Calculated properties

Within PET-OMAD-S (machine-learned potential), Ba5Cl2Br8 (space group P4/n) is found to have a bulk modulus of 24 GPa.

In the lab, GaAs (F-43m) shows a bulk modulus of 75.3 GPa (293 K). Within MACE-MPA-0 (machine-learned potential), GaAs is found to have a bulk modulus of 65 GPa.

LaCu (space group Pm-3m) was studied in DFT-PBEsol, where its bulk modulus equals 59 GPa.

In experiments on GeTe (R3m), the bulk modulus is 36.7 GPa (resonant ultrasound spectroscopy at room temperature). rhombohedral GeTe was studied in DFT-PBE, where its bulk modulus equals 33 GPa.

Within PET-OMAD-S (machine-learned potential), BiSb (space group P63/mmc) is found to have a bulk modulus of 48 GPa.

When ZnO (P63mc) is measured, the bulk modulus is 139.9 GPa (ultrasonics). ZnO was studied in MACE-MPA-0 (machine-learned potential), where its bulk modulus equals 131 GPa.

Within PET-OMat-S (machine-learned potential), PtPdNi2 (space group R3m) is found to have a bulk modulus of 198 GPa.

Measurements on unstrained SnSe (alpha-SnSe, GeS type, orthorhombic Pnma) find a bulk modulus of 31.1 GPa (synchrotron powder XRD in DAC). rock-salt SnSe (space group Fm-3m) (on the lattice of PbSe) was studied in DFT (LDA), where its bulk modulus equals 45 GPa.

HfSiC2 (space group P3m1) was studied in SevenNet-l3i5 (machine-learned potential), where its bulk modulus equals 166 GPa.

Ga5AlSb6 (space group Cm) was studied in PET-OMat-S+D3(BJ) (machine-learned potential), where its bulk modulus equals 49 GPa.

Cd3Zn2S4Se (space group R3m) was studied in PET-OMat-S (machine-learned potential), where its bulk modulus equals 55 GPa.

ordered Cd0.5Zn0.5Te (space group R3m) was studied in bond-order (force field), where its bulk modulus equals 45 GPa.

Within PET-OMat-S (machine-learned potential), ordered CdS0.5Se0.5 (space group P3m1) is found to have a bulk modulus of 49 GPa.

Ba2ZrSnO6 (space group P4/mmm) was studied in rigid-ion Morse (force field), where its bulk modulus equals 167 GPa.

Within SevenNet-0 (machine-learned potential), Nb4CN3 (space group Cmmm) is found to have a bulk modulus of 282 GPa.

As measured, MoTe2 (P63/mmc) has a bulk modulus of 39.4 GPa (by x-ray diffraction under pressure, on a powder). 2H-MoTe2 (space group P63/mmc) was studied in rev-vdW-DF2, where its bulk modulus equals 40 GPa.

Within PET-OMAD-S (machine-learned potential), GaTaCGe (space group R3m) is found to have a bulk modulus of 121 GPa.

Within MACE-MPA-0 (machine-learned potential), K2TeCl6 (space group Fm-3m) (cell parameters taken from Tl2TeCl6) is found to have a bulk modulus of 10 GPa.

W7Ta (space group P-4m2) was studied in PET-OMat-S (machine-learned potential), where its bulk modulus equals 273 GPa.

ordered Si0.5Ge0.5 (space group P63mc) (P63mc starting geometry) was studied in PET-MAD-S 1.6 (machine-learned potential), where its bulk modulus equals 78 GPa.

Within PBE+D3(BJ), Pb4C3Ge (space group P-4m2) is found to have a bulk modulus of 62 GPa.

CoAl2 (space group P-3m1) was studied in DFT-PBEsol, where its bulk modulus equals 125 GPa.

ordered In0.5Al0.5As0.5Sb0.5 (space group Pmm2) (cell parameters taken from GaAlAsSb) was studied in MACE-MPA-0 (machine-learned potential), where its bulk modulus equals 84 GPa.

In experiments on Rh (Fm-3m), the bulk modulus is 270.4 GPa (measurement temperature between 1 and 300 K). Within DFT-PBE, Rh is found to have a bulk modulus of 259 GPa.